How well do first-principles methods describe spinel MgCo2O4?

### Lattice constant a
| source | value | notes |
|---|---|---|
| lab | 8.123 Å | spinel |
| lab | 8.13 Å | H1_1 (spinel type), diffraction |
| lab | 8.11 Å | spinel |
| lab | 8.107 Å | powder, experimental value quoted from an earlier compilation |
| PBE+U | 8.155 Å | calculated |
| r2SCAN | 8.081 Å | calculated |
| PBEsol | 8.068 Å | calculated |
| PBE | 8.163 Å | calculated |